DFT results

At the MACE-MPA-0+D3(BJ) (machine-learned potential) level, LiNO3 (R-3c) shows a cell volume per atom of 10.0 Å3/atom.
At the r²SCAN level, Sc2TaNbRu4Si4 (Pm) shows a cell volume per atom of 15.2 Å3/atom.
According to PBE+D3(BJ), GeSe2 (P-3m1) has a cell volume per atom of 22.2 Å3/atom.
At the r²SCAN level, Ti3CN2 (C2/m) shows a cell volume per atom of 9.7 Å3/atom.
At the PET-OMAD-S+D3(BJ) (machine-learned potential) level, monoclinic ZrO2 (P21/c) shows a cell volume per atom of 11.3 Å3/atom. As measured, ZrO2 (P21/c) has a volume of 11.73 Å³/atom (298 K, diffraction).
At the GGA-PBE level, Y2TaNbO8 (C2) shows a cell volume per atom of 12.6 Å3/atom.
According to r²SCAN, HfZr2N4 (I-42d) has a cell volume per atom of 15.7 Å3/atom.
According to PET-OMat-S (machine-learned potential), ordered Al0.25Ga0.75P0.75As0.25 (Amm2) has a cell volume per atom of 21.5 Å3/atom.
According to GGA-PBE, Ti2CN (P4/mmm) has a cell volume per atom of 9.8 Å3/atom.
According to PET-OMat-S (machine-learned potential), Ni3In2Sb2 (C2/m) has a cell volume per atom of 18.4 Å3/atom.
According to LDA, ordered HgTe0.5Se0.5 (P-4m2) has a cell volume per atom of 31.0 Å3/atom.
At the SevenNet-l3i5 (machine-learned potential) level, ordered Hf0.5Zr0.5Si0.5Ge0.5O4 (I-4m2) shows a cell volume per atom of 11.6 Å3/atom.
At the PBEsol+U level, rutile-type MnF2 (remark: not the ground state) shows a cell volume per atom of 13.3 Å3/atom. As measured, it has a volume of 13.11 Å³/atom (diffraction).
According to PET-MAD-S 1.6 (machine-learned potential), rock-salt KF has a cell volume per atom of 18.8 Å3/atom. In experiments on KF (Fm-3m), the volume is 19.11 Å³/atom (diffraction).
At the PET-OMat-S (machine-learned potential) level, ordered AlP0.5As0.5 (Cm) shows a cell volume per atom of 22.2 Å3/atom.
At the GGA-PBE level, ordered NbAs0.75P0.25 (C2) shows a cell volume per atom of 17.3 Å3/atom.
At the PBE+D3(BJ) level, ordered BiI0.5Br0.5 (C2/m) shows a cell volume per atom of 37.4 Å3/atom.
According to r²SCAN, FeNiAl2 (Fm-3m) (remark: doubtful) has a cell volume per atom of 11.7 Å3/atom.
According to PET-MAD-S 1.6 (machine-learned potential), Mg3ScAg4 (Im-3m) has a cell volume per atom of 18.7 Å3/atom.
At the PBE+D3(BJ) level, AlGaB10N10As2 (P1) (remark: doubtful: it relaxed to a cell whose proportions differ from the given one's by over 8%) shows a cell volume per atom of 12.3 Å3/atom.
According to GGA-PBEsol, ordered Si0.5Ge0.5O2 (Pnc2) has a cell volume per atom of 8.5 Å3/atom.
According to PET-OMat-S (machine-learned potential), chalcopyrite AgInSe2 has a cell volume per atom of 29.0 Å3/atom. Experimentally, it has a volume of 27.00 Å³/atom (diffraction).
According to LDA, Al3P2As (Pmn21) has a cell volume per atom of 20.7 Å3/atom.
At the GGA-PBE level, Si4Ge3C (P-43m) shows a cell volume per atom of 18.6 Å3/atom.